monoclinic Pb7O7BBr3 (space group C2/c), r2SCAN-optimized structure / HISS / calculated least direct gap: 3.23 eV
cubic InAs (space group F-43m) / GGA-PBEsol / formation energy: -0.2 eV per atom [experiment: formation enthalpy -58.6 kJ/mol (298 K)]
Cr2GeC MAX phase / MS2 / volume: 11 Å³ per atom
A15 Mo3Si / LAK / elastic constant C33: 461 GPa / elastic constant C44: 116 GPa / elastic constant C66: 116 GPa [experiment: C44 130 GPa (single crystal, nanoindentation)]
monoclinic Tl2Te (space group C2/c) / r2SCAN+D3 / calculated band gap: 0.7 eV
tetragonal VErO4 (space group I4_1/amd) / r2SCAN0 (remark: 4f levels left out) / calculated band gap: 5.7 eV
cadmium thiogallate (Ga2CdS4) / GGA-PBE / volume: 24 Å³ per atom [experiment: volume 22.37 Å³/atom (diffraction)]
CrBr3 (space group R-3) / HSE (remark: without LO-TO splitting) / highest zone-center phonon frequency: 312 cm⁻¹ [experiment: highest zone-centre phonon 278 cm⁻¹ (rhombohedral BiI3 type, single crystal, Raman spectroscopy)]
tetragonal InAgTe2 (space group I-42d) / r²SCAN / volume: 34 Å³ per atom [experiment: volume 33.02 Å³/atom (diffraction)]
orthorhombic FeLiPO4 (space group Pnma) / RPBE / formation energy: -1.8 eV per atom [experiment: formation enthalpy -1616 kJ/mol (triphylite, 298 K)]
monoclinic CeNaP2Se6 (space group P2_1/c) / MS2 / net magnetic moment: 0.1 μB per atom
Ni3Sn4 (space group C2/m) / rVV10 / formation energy: -0.2 eV per atom [experiment: formation enthalpy -168 kJ/mol (298 K)]